Cs2Ga6Ge3Te14 (P-3m1): calculated and measured properties

Density: calculated: r²SCAN+rVV10 5.26 g/cm³ | lab: 5.309 g/cm³ (trigonal, calculated from lattice parameters)
Volume: calculated: r²SCAN+rVV10 33.94 Å³/atom | lab: 33.63 Å³/atom (293 K, diffraction)